Computed values

titanium vanadium germanide (TiVGe<sub>4</sub>) (space group F222) by TM → formation energy -0.46 eV/atom
copper cadmium lead sulfide (Cu<sub>2</sub>CdPbS<sub>4</sub>) (space group I-42m) by DFT (r2SCAN) → volume 22.1 Å³/atom
La-Zr-Pd compound LaZrPd<sub>2</sub> (space group P4/mmm) by MACE-MPA-0 (machine-learned potential) → bulk modulus 75 GPa
ordered Cd<sub>0.25</sub>Zn<sub>0.75</sub>O (space group R-3m) by hybrid DFT (HSE06) → computed band gap 1.89 eV [measured: Cd0.25Zn0.75O (alloy, P63mc): band gap 2.46 eV (film, near-band-edge luminescence)]
Hg-Ag compound Hg<sub>2</sub>Ag<sub>3</sub> (space group C2/m) by DFT (r2SCAN) (remark: without LO-TO splitting) → highest zone-center phonon 119 cm-1
NbGeAs (space group I4mm) by DFT (r2SCAN) → lowest optical phonon at the zone centre (negative if imaginary) 153.3 cm⁻¹
lanthanum gold fluoride (LaAu<sub>5</sub>F<sub>8</sub>) (space group I-4m2) by r²SCANh+SOC → computed band gap 1.61 eV
ordered RbCl<sub>0.25</sub>Br<sub>0.75</sub> (space group Pm-3m), uniaxial strain ε = -2.4% along [110] by PBEsol+D3(BJ) → volume 36.7 Å³/atom